Simulation summary

ordered Cs0.5K0.5 [Pm-3m], -3% (001) biaxial strain by PBEsol (remark: doubtful: the differences between the cells may be largely numerical noise or rounding) -> lowest optical phonon at the zone centre (negative if imaginary) 54.75 cm⁻¹
ordered Ga0.5Al0.5N [P4/mmm], uniaxial strain ∥ [001]: -1% by PBE -> lowest optical phonon at the zone centre (negative if imaginary) 214.3 cm⁻¹, mean electronic relative permittivity 6.614 [experiment: Ga0.5Al0.5N (alloy, P63mc): electronic permittivity 4.4 (film, in the basal plane, infrared ellipsometry)]
Ca2TiPbO6 [P4/mmm] by SevenNet-0 (machine-learned potential) -> lowest optical phonon at the zone centre (negative if imaginary) -227.4 cm⁻¹
ordered HgS0.5Se0.5 [P3m1] by SevenNet-0 (machine-learned potential) -> lowest optical phonon at the zone centre (negative if imaginary) 13.90 cm⁻¹
AuInSb2 [P-4m2] by PBE -> lowest optical phonon at the zone centre (negative if imaginary) 35.30 cm⁻¹
Sr4As3 [I-43d] by PET-OMat-S (machine-learned potential) -> lowest optical phonon at the zone centre (negative if imaginary) 57.17 cm⁻¹
hcp Cu, +3% (11-20) biaxial strain by GFN1-xTB (tight binding) -> lowest optical phonon at the zone centre (negative if imaginary) 51.05 cm⁻¹
ordered PbHf0.5Ti0.5O3 [P4/mmm] by MACE-MPA-0 (machine-learned potential) -> lowest optical phonon at the zone centre (negative if imaginary) -241.0 cm⁻¹
PbPtSeTe [P4/mmm] by PBEsol -> lowest optical phonon at the zone centre (negative if imaginary) -66.03 cm⁻¹
Sn2AuCu2In [I4mm] by PET-OMat-S (machine-learned potential) -> lowest optical phonon at the zone centre (negative if imaginary) -27.38 cm⁻¹
Au7Pt [Fm-3m] by LDA -> lowest optical phonon at the zone centre (negative if imaginary) 59.27 cm⁻¹
Sb2SeTe2, freestanding sheet, biaxially strained in plane by +3.6% by PET-OMat-S (machine-learned potential) -> lowest optical phonon at the zone centre (negative if imaginary) 44.64 cm⁻¹
B2 AlNi, +0.5% (001) biaxial strain by MACE-MPA-0 (machine-learned potential) -> lowest optical phonon at the zone centre (negative if imaginary) 271.9 cm⁻¹
AsTe [Fm-3m], uniaxial strain ∥ [111]: +1.6% by PBE -> lowest optical phonon at the zone centre (negative if imaginary) 133.3 cm⁻¹
ordered Ga0.5Al0.5P [R3m] by PBE -> lowest optical phonon at the zone centre (negative if imaginary) 93.55 cm⁻¹
Bi2HfMg [R-3m] by PBE -> lowest optical phonon at the zone centre (negative if imaginary) 78.23 cm⁻¹
wurtzite ZnO [P6_3mc] by PBEsol+U -> lowest optical phonon at the zone centre (negative if imaginary) 97.45 cm⁻¹
Ni3Pt5Ge2Si6 [Pm] by PET-OMat-S (machine-learned potential) -> lowest optical phonon at the zone centre (negative if imaginary) 29.68 cm⁻¹
wurtzite GaP, +3% (0001) biaxial strain by PBE -> lowest optical phonon at the zone centre (negative if imaginary) 78.51 cm⁻¹
CrTaO4 [Cmmm], -1% biaxial strain in the (001) plane by MACE-MPA-0 (machine-learned potential) -> lowest optical phonon at the zone centre (negative if imaginary) 66.17 cm⁻¹
ordered Hf0.5Ti0.5O2 [I-4m2] by PBEsol -> lowest optical phonon at the zone centre (negative if imaginary) -112.6 cm⁻¹
hexagonal close-packed Ni by LDA -> lowest optical phonon at the zone centre (negative if imaginary) 148.2 cm⁻¹
ordered In0.5Ga0.5S0.25Se0.75 [P3m1], +1.5% (0001) biaxial strain by PET-OMat-S+D3(BJ) (machine-learned potential) -> lowest optical phonon at the zone centre (negative if imaginary) 19.29 cm⁻¹
MoO3-II [P21/m], +0.8% uniaxial strain along [010] by rVV10 -> lowest optical phonon at the zone centre (negative if imaginary) 93.22 cm⁻¹